Simulation summary

Ca2NH (P-3m1), +3% shear, axes [11-20] and [1-100] by PW91 -> minimum optical phonon frequency ω_min at the Γ point (imaginary modes negative) 177.0 1/cm
Cd6S3Se2Te (Cm), under uniaxial strain of +0.8% in the [010] direction by PBEsol -> volume per atom 27.4 Å³/atom
TiZr2NbSi4 (Pmmm) by PBE -> lattice parameter a 3.757 angstrom, lattice parameter b 4.660 angstrom, length of lattice vector c 7.612 angstrom, ρ_calc 5.427 g/cm³, avg. NN distance r_NN 2.642 angstrom, shortest Ti nearest-neighbour distance 2.595 angstrom
Ba3ZrTi2O9 (Amm2), under uniaxial strain of -1% in the [100] direction by PBE -> lattice parameter a 4.060 angstrom, lattice parameter b 17.56 angstrom, length of lattice vector c 5.882 angstrom, ρ_calc 5.885 g/cm³, avg. NN distance r_NN 2.126 angstrom, shortest Zr nearest-neighbour distance 2.042 angstrom
InGaNSb (Pmc2_1), under uniaxial strain of +1% in the [001] direction by LDA -> volume per atom 20.8 Å³/atom
GaAl5P6 (Pm) by PBEsol -> volume per atom 20.4 Å³/atom
HfZr2Ti3N6 (C2/m) by r2SCAN -> DOS near E_F (about ±0.4 eV) 0.421 states/eV per atom
fluorite PrO2 (Fm-3m), under 12 GPa pressure by PET-OMat-S (machine-learned potential) -> volume per atom 14.3 Å³/atom [lab value: PrO2 (Fm-3m) at ambient pressure: volume = 13.08 Å³/atom (diffraction)]
CaMoS2Cl (I-4m2) by LDA -> lattice parameter a 3.816 angstrom, length of lattice vector c 15.56 angstrom, ρ_calc 3.454 g/cm³, avg. NN distance r_NN 2.431 angstrom
WMo2VS8 (P3m1), (0001)-plane biaxial strain: +3%, cell clamped out of plane by PBE -> net spin moment 0.06 Bohr magnetons per atom
cubic CsPbF3 (Pm-3m), -0.75% (001) biaxial strain by PBE (remark: doubtful; without LO-TO splitting) -> maximum zone-center phonon frequency (no LO-TO splitting) 172 1/cm
GeSn5O6 (Cm), at the lattice parameters of CdSn5O6 by LAK -> theoretical direct gap E_g,dir 1.807 eV
Sc3InAl2N6 (C2) by r2SCAN+rVV10 -> reciprocal of the direction-averaged inverse hole effective mass 0.518 m0
cubic CaTiO3 (Pm-3m), at 8 GPa by rigid-ion Morse (force field) -> minimum optical phonon frequency ω_min at the Γ point (imaginary modes negative) 157.1 1/cm
ordered Ta0.5Nb0.5W (P2/m) by MACE-MPA-0 (machine-learned potential) -> E_f -0.06 eV/atom
B3N2P (Imm2), +4.5% shear strain between [001] and [100] by GFN1-xTB (tight binding) -> theoretical band-gap energy 3.13 eV
C14 Laves phase NbFe2, treated as non-magnetic by PBE -> volume per atom 12.7 Å³/atom
Ta2O5 (Pmmn), under uniaxial strain of -3% in the [001] direction by GLLB-SC -> electron effective mass m* 0.52 m0
GeSi2 (C2/m), +1.5% (001) biaxial strain by PET-MAD-S 1.6 (machine-learned potential) -> minimum optical phonon frequency ω_min at the Γ point (imaginary modes negative) 112.7 1/cm
TaNbAsP (Imm2), -1% uniaxial strain along [100] by PW91 -> DOS near E_F (about ±0.2 eV) 0.152 states/eV per atom, average v_F 3.368 10⁵ m/s
WMoCuAl5 (P4/mmm), -1.6% (001) biaxial strain by PBEsol -> theoretical band-gap energy 0.00 eV
TiSnS4 (I-4), under uniaxial strain of +3% in the [001] direction by LDA (remark: without LO-TO splitting) -> maximum zone-center phonon frequency (no LO-TO splitting) 426 1/cm
ordered PbZr0.5Ti0.5O3 (P4/mmm), under 6 GPa pressure by LDA (remark: doubtful) -> electron effective mass m* 0.67 m0
Mn3Co3GaGe (P4mm), under uniaxial strain of -2% in the [001] direction by PBEsol -> DOS near E_F (about ±0.2 eV) 0.869 states/eV per atom, spin polarisation in the vicinity of the Fermi level 6.59 %, largest on-site spin moment 2.238 Bohr magnetons, strain energy 0.504 meV atom⁻¹, σ (uniaxial, tension positive) -0.603 GPa